crystal & space group & system & measured & functional & remark & result \\
\hline
Hf2SnGeO8 & Cmm2 & neutral Sn-on-Ge antisite, 48-atom cell & - & HSE06 & - & mean outward shift of the defect site's first shell of neighbours 0.121 Å; largest shift of a host atom 0.133 Å \\
Al$_2$NiSr(11$\bar{2}$0) surface & R3m & d$_{slab}$ = 6.3 Å & - & HSE06 & doubtful: it includes the strain energy of another functional's geometry & surface energy 1.0 J/m² \\
VMoS$_2$Se$_2$ & P$\bar{6}$m2 & Bi atom occupying a Mo lattice site, 1-in-4 replacement & - & AM05 & - & density of states within about 0.4 eV of the Fermi level 0.650 states/eV per atom; spin polarisation near the Fermi level -13.29 %; net spin moment of the cell 2.583 μB; largest spin moment on one atom 0.591 μB \\
Sn$_3$RhLa & I4mm & neutral vacancy on the La sublattice, 25 atoms per supercell & - & HSE06 & - & density of states within about 0.4 eV of the Fermi level 0.308 states/eV per atom \\
HgCd$_5$S$_4$Se$_2$ & P3m1 & Ag atom occupying a Hg lattice site, 1-in-4 replacement & - & HSE06 & - & computed gap between filled and empty levels 0.000 eV \\
In$_3$NAsSb & Cm & - & - & PET-OMat-S (machine-learned potential) & - & shear modulus (Hill average) 22.34 GPa; Young's modulus (Hill average) 59.00 GPa; Poisson's ratio (Hill average) 0.321; Vickers hardness (empirical estimate) 3.373 GPa; longitudinal speed of sound in a polycrystal 3.791 km/s; transverse speed of sound in a polycrystal 1.948 km/s \\
GaSrN(100) surface & P4/nmm & d$_{slab}$ = 13.2 Å & - & r²SCAN & - & density of states within about 0.2 eV of the Fermi level 0.140 states/eV per atom \\
AgLaBaS$_3$(010) surface & P2$_1$/m & d$_{slab}$ = 6.4 Å & - & vdW-DF2 & - & electron affinity 3.4 eV \\
Cs2LiIrBr6 & P-3m1 & Te substituting for Br, 1 in 18 & - & PBEsol+SOC & doubtful: the moment doesn't fit the electron count, so bands are partly filled on this k-mesh & net spin moment of the cell 0.565 μB; largest spin moment on one atom 0.144 μB; largest orbital moment on one atom, in size 0.128 μB \\
La2Y4Sn3O2 & I4/mmm & (101) surface, 13.7 Å film & - & MS1 & doubtful: it includes the strain energy of another functional's geometry & surface energy 0.9 J/m² \\
SnCdYb(10$\bar{1}$0) surface & P$\bar{6}$2m & d$_{slab}$ = 19.4 Å & bulk SnCdYb (P-62m): band gap 0 eV (a metal, no gap) & HSE03 & - & computed band gap 0.0 eV \\
ZnIr$_5$Ta$_4$ & P4/mmm & - & - & HSE06 & - & computed band gap 0.0 eV \\
Zn$_4$HgSTe$_4$ & F222 & - & - & CAM-B3LYP & - & onset of strong absorption (10 per μm) 4.674 eV; reflectance at 589 nm 16.52 %; refractive index at 589 nm 2.369; extinction coefficient at 589 nm 0.000; refractive index at 193 nm 3.082; extinction coefficient at 193 nm 1.015 \\
Zn$_7$CdSe$_2$Te$_6$ & Pmm2 & neutral vacancy on the Se sublattice (site 2 of 2), 32 atoms per supercell & - & r²SCAN & - & mean outward shift of the defect site's first shell of neighbours 0.068 Å; largest shift of a host atom 0.788 Å \\
Al$_3$Ga$_5$P$_3$As$_5$ & P3m1 & - & - & HSE06 & - & computed widest gap near the Fermi level 1.720 eV; computed gap between filled and empty levels 1.720 eV \\
GaAgNaBO$_4$ & I$\bar{4}$ & - & - & MACE-MPA-0 (machine-learned potential) & - & elastic constant C44 63.66 GPa; highest zone-centre vibration of the computed cell 815.5 cm⁻¹; energy of mixing from Ag2GaBO4 and Na2GaBO4 in the I-4 structure -10.15 meV/atom; Poisson's ratio (Hill average) 0.318; longitudinal speed of sound in a polycrystal 5.782 km/s; transverse speed of sound in a polycrystal 2.985 km/s \\
MnZn$_3$La$_2$Ge$_4$ & P$\bar{4}$m2 & neutral Mn self-interstitial, 30 atoms per supercell & - & r²SCAN & - & density of states within about 0.4 eV of the Fermi level 0.347 states/eV per atom; spin polarisation near the Fermi level -29.70 %; net spin moment of the cell 13.68 μB; largest spin moment on one atom 3.941 μB \\
MgBe2P2 & P-3m1 & (11-20) surface, 7.3 Å film & - & LAK & - & ionization potential 5.2 eV \\
CaSrBa$_2$O$_4$ & P2/m & neutral vacancy on the Ba sublattice (site 1 of 2), 32 atoms per supercell & - & DSH & - & computed gap between filled and empty levels 2.638 eV; net spin moment of the cell 2 μB; largest spin moment on one atom 0.548 μB \\
Ti6In2N & P-3m1 & neutral In vacancy, 27-atom cell & - & PBEsol & - & density of states within about 0.4 eV of the Fermi level 1.237 states/eV per atom \\
wurtzite InAs & P6$_3$mc & Nb atom occupying an In lattice site, 1-in-18 replacement & - & PBE0-1/3 & - & computed gap between filled and empty levels 1.587 eV; largest spin moment on one atom 1.418 μB \\
Ni5Cu6 & C2/m & - & - & LDA & - & density of states within about 0.4 eV of the Fermi level 1.225 states/eV per atom \\
PdPt$_5$ & P4/mmm & neutral vacancy on the Pt sublattice (site 3 of 3), Pt-rich environment, 24 atoms per supercell & - & PBEsol & - & formation energy 1.1 eV \\
AgF$_2$H & R$\bar{3}$m & - & - & HSE06 & - & computed widest gap near the Fermi level 3.607 eV; computed gap between filled and empty levels 3.607 eV \\
Zn$_2$RuSc$_2$(101) surface & I4/mmm & d$_{slab}$ = 12.6 Å & - & PBEsol & - & surface energy 1.9 J/m² \\
Ni3N & P6322 & Cu substituting for Ni, 1 in 18 & - & PBEsol & - & substitution energy 0.5 eV \\
AlRbS$_2$ & Ama2 & neutral S on the Al site, 48 atoms per supercell & - & r²SCAN & - & computed widest gap near the Fermi level 1.985 eV; computed gap between filled and empty levels 0.610 eV \\
rhombohedral BaBiO3 & R-3 & Mo substituting for Bi (site 2 of 2), 1 in 6 & - & r2SCAN+rVV10 & doubtful: it includes the strain energy of another functional's geometry & substitution energy -4.4 eV \\
Cr$_2$CaSrO$_8$(100) surface & I$\bar{4}$m2 & d$_{slab}$ = 11.1 Å & - & HSE06 & - & electron affinity 4.4 eV \\
Sn$_7$Ge$_4$Si & P3m1 & neutral vacancy on the Sn sublattice (site 7 of 7), 36 atoms per supercell & - & PBEsol & - & density of states within about 0.4 eV of the Fermi level 0.304 states/eV per atom \\
Sc$_6$PAs$_5$ & C2/m & - & - & PET-OMat-S (machine-learned potential) & - & formation energy -1.4 eV per atom \\
GeC$_3$ & P$\bar{4}$m2 & - & - & PET-OMAD-S (machine-learned potential) & - & shear modulus (Hill average) 221.0 GPa; Young's modulus (Hill average) 517.7 GPa; Poisson's ratio (Hill average) 0.171; longitudinal speed of sound in a polycrystal 10.26 km/s; transverse speed of sound in a polycrystal 6.462 km/s; elastic Debye temperature 1037 K \\